{"compound": "EuIr2Si2", "space_group": "I4/mmm", "experiment": "volume 16.78 Å³/atom (diffraction)", "method": "DFT (PBE)", "volume [Å³ per atom]": 17.3}
{"compound": "orthorhombic EuF3", "experiment": "volume 12.74 Å³/atom (diffraction)", "method": "PET-OMat (a learned potential that was trained on PBE), at its own relaxed structure and not DFT's", "volume [Å³ per atom]": 13.7}